{"compound": "wurtzite ZnS", "method": "revPBE+D3(BJ)", "formation energy [eV/atom]": -0.88, "experiment": "ZnS (phase not stated): formation enthalpy = -206 kJ/mol, or -1.068 eV/atom (298 K)"}
{"compound": "tetragonal InTlSe2", "method": "r2SCAN", "lattice constant a [Å]": 8.178, "lattice constant c [Å]": 6.902, "density [g/cm³]": 6.866, "mean distance to the nearest neighbour [Å]": 2.830, "experiment": "a = 8.064, c = 6.833 Å (diffraction), density = 7.18 g/cm³ (tetragonal, single crystal, 293 K)"}
{"compound": "Hf4ScN5", "space_group": "I4/m, No. 87", "system": "uniaxially strained by -1% along [110]", "method": "PBE", "lattice constant c [Å]": 4.527, "density [g/cm³]": 11.93, "mean distance to the nearest neighbour [Å]": 2.248, "shortest distance from Hf to its first shell of neighbours [Å]": 2.245, "longest distance from Hf to its first shell of neighbours [Å]": 2.275, "mean transverse strain [%]": 0.225}
{"compound": "PbSi5", "space_group": "P3m1", "method": "LDA", "density of states within about 0.2 eV of the Fermi level [states/eV per atom]": 0.177, "shear modulus (Hill average) [GPa]": 45.73, "Young's modulus (Hill average) [GPa]": 115.0, "elastic constant C11 [GPa]": 141.1, "elastic constant C12 [GPa]": 52.97, "elastic constant C13 [GPa]": 39.05}
{"compound": "ordered Ba0.5Sr0.5ZrO3", "space_group": "I-42m, No. 121", "method": "WC", "remark": "doubtful", "hole mass (harmonic mean over directions) [m_e]": 2.696}
{"compound": "ordered W0.5Mo0.5", "space_group": "Cmmm, No. 65", "method": "r2SCAN", "density of states within about 0.2 eV of the Fermi level [states/eV per atom]": 0.477, "mean Fermi velocity [10⁵ m/s]": 8.069}
{"compound": "ordered Hf0.5Ti0.5VSi4", "space_group": "Cm, No. 8", "system": "biaxially strained by +0.5% in the (001) plane", "method": "r2SCAN", "volume [Å³/atom]": 14.2}
{"compound": "ordered Hf0.4Ti0.6N", "space_group": "I4/mmm, No. 139", "method": "MACE-MPA-0 (machine-learned potential)", "volume [Å³/atom]": 10.6}
{"compound": "TiRb3F7", "space_group": "P4/mbm, No. 127", "system": "+1% biaxial strain in (001), no Poisson relaxation", "method": "SevenNet-l3i5 (machine-learned potential)", "energy relative to the unstrained cell [meV/atom]": 0.518, "mean in-plane stress, positive in tension [GPa]": 0.427}
{"compound": "Be2Ge", "space_group": "Fm-3m, No. 225", "system": "biaxially strained by +1.5% in the (110) plane", "method": "PBEsol", "density [g/cm³]": 3.880, "mean distance to the nearest neighbour [Å]": 2.319, "shortest distance from Be to its first shell of neighbours [Å]": 2.319, "longest distance from Be to its first shell of neighbours [Å]": 2.335, "strain normal to the (110) plane [%]": -0.715}
{"compound": "Ga2InP3", "space_group": "Imm2, No. 44", "system": "biaxially strained by +2% in the (001) plane", "method": "PBEsol", "lattice constant a [Å]": 4.015, "lattice constant b [Å]": 12.07, "lattice constant c [Å]": 5.486, "density [g/cm³]": 4.338, "mean distance to the nearest neighbour [Å]": 2.397, "shortest distance from Ga to its first shell of neighbours [Å]": 2.371}
{"compound": "WTaSi2", "space_group": "R-3m, No. 166", "method": "PBEsol", "formation energy [eV/atom]": 0.24}
{"compound": "ordered Ga0.75Al0.25P0.75As0.25", "space_group": "Cm, No. 8", "system": "biaxially strained by +3% in the (010) plane", "method": "PBE", "hole mass (harmonic mean over directions) [m_e]": 0.152, "energy relative to the unstrained cell [meV/atom]": 19.16, "mean in-plane stress, positive in tension [GPa]": 4.511}
{"compound": "TaHf4C5", "space_group": "R-3m, No. 166", "system": "biaxially strained by +2% in the (10-10) plane", "method": "r2SCAN", "computed band gap [eV]": 0.00}
{"compound": "BiAgS2", "space_group": "P3m1, No. 156", "method": "PBE", "computed band gap [eV]": 1.37, "experiment": "BiAgS2 (phase not stated): band gap = 0.9 eV (reflectivity)"}
{"compound": "Ti2SnPb3O9", "space_group": "P4mm, No. 99", "method": "HSE06", "computed smallest direct gap [eV]": 3.486}